Computed values

DFT (r2SCAN) predicts that HfTiMo in Cmcm, orthorhombic has a magnetic moment of 0.00 μB/atom.
DFT (PBE) gives Ca2PtBi in P4/mmm, tetragonal a volume of 25.9 Å³/atom.
DFT (r2SCAN) predicts that Ca4Ge3Si2O14 in P321 has a static dielectric constant of 18.8.
r2SCAN+rVV10, from the optical spectrum gives TlTe3 in Cmcm, orthorhombic a plasma energy of the free electrons of 7.32 eV.
When RbNbO3 (P-1) is measured, the volume is 17.24 Å³/atom (diffraction). DFT (PBEsol) predicts that rubidium niobate (RbNbO3) in R3m, rhombohedral has a volume of 13.4 Å³/atom.
DFT (r2SCAN) gives NaReN2 in P-6m2 a formation energy of -0.48 eV/atom.
rev-vdW-DF2 gives Zr2Te3Br in P3m1, trigonal a formation energy of -0.97 eV/atom.
r2SCAN+rVV10 gives Ba2ZnI2Cl4 in Fmm2, orthorhombic a lowest optical vibration at Γ of -30 cm⁻¹ and a highest vibration at Γ, with the longitudinal shift of 376 cm⁻¹.
DFT (r2SCAN) predicts that InAlTeO6 in P312 has a density of 6.10 g/cm³, an energy above competing phases of 13 meV/atom and a cohesive energy of 4.78 eV/atom.
r2SCAN+D4 predicts that AgNO3·H2O in P1, triclinic (remark: or more) has an electron mass in the heaviest direction of 50 mₑ and a hole mass in the heaviest direction of 50 mₑ.
Measurements on KC2N3 (P21/c) find a volume of 15.18 Å³/atom (diffraction). HSE06+D3 gives potassium dicyanamide (KC2N3) in P2/c, monoclinic a volume of 12.8 Å³/atom.
r2SCAN+rVV10 predicts that CsI4 in P21/c has a density of 4.66 g/cm³, an energy above competing phases of -7 meV/atom and a cohesive energy of 2.09 eV/atom.
r2SCAN+rVV10 gives Cs2LiBiCl6 in Fm-3m, cubic a formation energy of -1.94 eV/atom.
DFT (r2SCAN) gives KTP-type NaTiO(AsO4) a calculated band gap of 3.77 eV.
DFT (r2SCAN) gives BaB2C4 in Ama2, orthorhombic a magnetic moment of 0.00 μB/atom.
r2SCAN+rVV10 gives RbPbBi in Imm2, orthorhombic a magnetic moment of 0.00 μB/atom.
r2SCAN+rVV10 gives BiXeI3 in R3m, rhombohedral a volume of 47.1 Å³/atom.
DFT (r2SCAN) gives Sr3Ca in P63/mmc, hexagonal a volume of 53.3 Å³/atom.
When KBiO2 (C2/c) is measured, the volume is 18.92 Å³/atom (diffraction). rev-vdW-DF2 predicts that KBiO2 in C2/c has a volume of 18.9 Å³/atom.
As measured, AgO (P21/c) has a density of 7.5 g/cm³ (298 K). r2SCAN+rVV10 predicts that argentic oxide (AgO) in Cccm, orthorhombic has a density of 7.43 g/cm³, an energy above competing phases of 14 meV/atom, a cohesive energy of 3.18 eV/atom and a states at Fermi level of 0.49 per eV per atom.
PBEsol, for the best-conducting or the mean polarisation predicts that Sr2CaCd2 in I4/mmm (wavelength: 633, thickness: 10) has an energy of the lowest plasmon for the best-conducting or the mean polarisation of 8.04 eV.
r2SCAN+rVV10 with independent particles and HSE06's gap, at long wavelengths gives K3Cu3As2 in R-3m, rhombohedral a long-wave birefringence by independent particles of 0.189 and a long-wave refractive index by independent particles of 2.66.
DFT (r2SCAN) predicts that KNaMg2F6 in I4mm has a formation energy of -3.52 eV/atom.
DFT (PBEsol) gives Zr2BCl in P63/mmc, hexagonal a volume of 16.4 Å³/atom.
DFT (r2SCAN) gives chalcopyrite copper aluminium disulphide a magnetic moment of 0.00 μB/atom.
r2SCAN+rVV10 gives Rb2SnBi2 in Ibam a calculated band gap of 0.58 eV.
DFT (r2SCAN) gives Tc4Fe2GeSb in R-3m, rhombohedral a magnetic moment of 0.00 μB/atom.
hybrid DFT (HSE06) gives RbHgF3 in I4/mcm a calculated least direct gap of 2.57 eV.
r2SCAN+rVV10 gives Mg3AsP in R-3, rhombohedral a density of 2.77 g/cm³, an energy above competing phases of 67 meV/atom and a cohesive energy of 3.14 eV/atom.
hybrid DFT (HSE06) predicts that Rb2BaO2 in P-3m1, trigonal has a calculated least direct gap of 2.83 eV.
r2SCAN+rVV10 predicts that NaGe3P3 in Pmc21, orthorhombic has a density of 3.56 g/cm³, an energy above competing phases of -21 meV/atom and a cohesive energy of 3.64 eV/atom.
r2SCAN+rVV10 gives NaBaScH6 in P-6 a magnetic moment of 0.00 μB/atom.